First-principles data

Task: estimate the PBEsol result for orthorhombic W2IrAg (Pmm2) (at 6 gigapascals).
Answer: density of electronic states g(E) within roughly 0.2 eV on either side of the Fermi level 0.658 states/eV per atom and average electron speed at the Fermi level 3.911 10⁵ m/s

Task: estimate the Stillinger-Weber (force field) result for monoclinic ordered CdS0.5Se0.5 (Cm).
Answer: average volume per atom 26.2 Å3/atom

Task: estimate the LDA result for tetragonal Ni2Fe2N (P4/mmm).
Answer: density of electronic states g(E) within roughly 0.2 eV on either side of the Fermi level 1.178 states/eV per atom, spin polarization near EF -44.47 % and largest local spin magnetic moment μ_spin 2.098 Bohr magnetons

Q: What does PBE give for tetragonal RuNiAl2 (P4/mmm) (uniaxially strained by -0.8% along [001])?
A: The calculated band gap is 0.00 eV.

Q: What does r2SCAN give for orthorhombic Te2SO9 (Cmmm) (at 16 gigapascals)?
A: The average volume per atom is 11.7 Å3/atom.

Task: estimate the MACE-MPA-0 (machine-learned potential) result for trigonal YHfZr3AlN2 (P3m1).
Answer: average volume per atom 18.0 Å3/atom

Task: estimate the PBE0 result for orthorhombic Ba3SnTi2O9 (Cmm2).
Answer: calculated band gap 4.75 eV

Task: estimate the PBEsol result for orthorhombic IrNiGeSi (Pmc2_1) (uniaxially strained by +2.4% along [001]).
Answer: average volume per atom 13.7 Å3/atom

Task: estimate the PBE result for tetragonal NaCuSc2Te4 (P4/mmm).
Answer: bulk modulus B 52 GPa

Task: estimate the PBE result for orthorhombic Na2O (Pnma).
Answer: formation energy from the elements -1.14 eV/atom
In experiments on Na2O (Fm-3m), the formation enthalpy is -99.45 kcal/mol (291 K).

Task: estimate the PBEsol result for Ge2ZrSiO6 (Pmm2).
Answer: ρ 4.932 g/cc, average distance from each atom to its closest neighbor 1.858 angstrom, a-axis length 3.808 angstrom, b 7.161 angstrom, cell parameter along the c axis 4.453 angstrom and average distance from the Si site to its 5 nearest neighbors 1.784 angstrom

Q: What does PET-OMAD-S (machine-learned potential) give for beta-V2N (P-31m) (+0.5% uniaxial strain along [11-20])?
A: The strain energy per atom is 0.218 meV/atom and the uniaxial stress (+ tensile, − compressive) is 1.473 GPa.

Q: What does optB88-vdW give for 1T-TiSSe (P3m1)?
A: The average volume per atom is 21.1 Å3/atom.

Task: estimate the PET-OMat-S (machine-learned potential) result for Al4NPSb2 (R3m) (remark: without LO-TO splitting).
Answer: highest phonon wavenumber at q = 0 (without LO–TO splitting) 689 cm⁻¹

Q: What does PBE give for rhombohedral In2GaAlO6 (R3) (remark: doubtful)?
A: The hole conductivity effective mass (directional harmonic mean) is 1.895 m0.

Q: What does PET-OMat-S (machine-learned potential) give for orthorhombic TaTiO4 (Pmmm)?
A: The average volume per atom is 11.5 Å3/atom.

Task: estimate the PBEsol result for orthorhombic Hf2CoPt2Si4 (Imm2) (remark: doubtful: it includes the strain energy of another functional's geometry).
Answer: formation energy from the elements -0.50 eV/atom

Q: What does HSE03 give for MgV2O6 (C2/m) (at 8 GPa)?
A: The calculated band gap is 3.59 eV.

Task: estimate the LDA result for a free-standing 2D crystal of InBiSTe2.
Answer: calculated band gap 0.51 eV

Q: What does PBE+D3(BJ) give for rock-salt CdSe (NaCl-type starting structure)?
A: The arithmetic mean of the Voigt and Reuss shear moduli is 31.04 GPa, the aggregate Young's modulus Y (VRH) is 81.02 GPa and the ΔE relative to the WZ phase is 53.63 meV/atom.
As measured, CdSe (P63mc) has a shear modulus of 15.3 GPa and a Young's modulus of 42 GPa.

Q: What does PBE give for hexagonal ScBiO3 (P6_3/mmc) (at 9 gigapascals)?
A: The average volume per atom is 14.6 Å3/atom.
Measurements on ScBiO3 (C2) at ambient pressure find a volume of 13.73 Å³/atom (diffraction).

Task: estimate the PBE result for GaHF2 (P4/mmm) (remark: doubtful).
Answer: frequency of the lowest Γ-point optical mode (negative values denote imaginary frequencies) 67.35 cm⁻¹

Q: What does PBE give for tetragonal CaCoNiSb2 (I-4m2)?
A: The density of electronic states g(E) within roughly 0.2 eV on either side of the Fermi level is 0.790 states/eV per atom, the spin polarization near EF is -33.15 % and the largest local spin magnetic moment μ_spin is 0.615 Bohr magnetons.

Q: What does PBE give for Zr3Ge3N8 (R3) (on the lattice of Zr3Si3N8)?
A: The calculated minimum direct band gap is 2.357 eV.

Q: What does GFN1-xTB (tight binding) give for MoTi7N8 (P2/m)?
A: The arithmetic mean of the Voigt and Reuss shear moduli is 69.62 GPa and the aggregate Young's modulus Y (VRH) is 186.4 GPa.

Q: What does PBE give for tetragonal V2AgO4 (I4_1/amd) (without spin polarization)?
A: The a-axis length is 6.112 angstrom, the cell parameter along the c axis is 8.644 angstrom, the ρ is 5.630 g/cc and the average distance from each atom to its closest neighbor is 2.023 angstrom.

Q: What does MACE-MPA-0 (machine-learned potential) give for PdNi3Ge2Si2 (Pm) (remark: without LO-TO splitting)?
A: The highest phonon wavenumber at q = 0 (without LO–TO splitting) is 339 cm⁻¹.

Task: estimate the PBEsol result for a free-standing 2D crystal of WS2 (both in-plane lattice constants changed by +0.5%).
Answer: calculated band gap 1.86 eV

Task: estimate the PBEsol result for Ga4PAs2Sb (P1) (P1 order with 60% unlike pairs).
Answer: formation energy from the elements -0.25 eV/atom

Q: What does MACE-MPA-0 (machine-learned potential) give for Cu2ZnSnS4 (I-4) (-1.6% biaxial strain in the (001) plane)?
A: The strain energy per atom is 2.123 meV/atom and the average of the two in-plane principal stresses (tension taken as positive) is -1.063 GPa.

Q: What does MACE-MPA-0 (machine-learned potential) give for MoNi (P4/mmm)?
A: The average volume per atom is 13.2 Å3/atom.

Task: estimate the PBE0 result for tetragonal Ba3In2O5F2 (I4/mmm).
Answer: calculated band gap 4.12 eV